Crystal; Space group; System; Functional; Remark; Result; measured
NiPt2; Cmcm; -; MACE-MPA-0 (machine-learned potential); -; K0 236 GPa; -
Pd3W; Pm-3n; -; DFT-PBEsol; without LO-TO splitting; highest optical phonon frequency at Γ 363 cm⁻¹; -
Al4PtRu2; R-3m; -; DFT-HSE06; -; K0 180 GPa; -
CrMn3Ni2; Amm2; at 4 GPa; mBEEF; -; density of states within about 0.2 eV of the Fermi energy 1.231 states/eV per atom; -
GeNb2Ti; Cmcm; -; PBEsol+DMFT; -; calculated band gap Eg 0.00 eV; -
C40H42; P-1; pressurized to 1 GPa; mBEEF; -; calculated band gap Eg 1.55 eV; C40H42 (P-1): optical gap 2.47 eV (film, optical absorption onset)
C4H12Cl2CoN20; P4nc; at 8 GPa; DFT-r2SCAN; -; ΔV/V0 -17.58 %; -
MnFe2PtPd2; P4mm; -; DFT-r2SCAN; -; heat of formation -0.28 eV atom⁻¹; -
As2Bi4Se3; P-3m1; [1-100] axis strained by +1.5%, remaining dimensions unchanged; HSE06+D3; -; calculated band gap Eg 0.69 eV; -
IrSr2; C2/m; -; DFT-PBEsol; -; volume 30.5 Å³/atom; -
L12 Co3V; -; (001) in-plane biaxial strain of +2.4%; DFT (LDA); -; volume 10.4 Å³/atom; unstrained Co3V (P6/mmm): volume 11.21 Å³/atom (diffraction)
F6MgMnPb; P312; -; rSCAN; doubtful: it includes the strain energy of another functional's geometry; heat of formation -3.14 eV atom⁻¹; -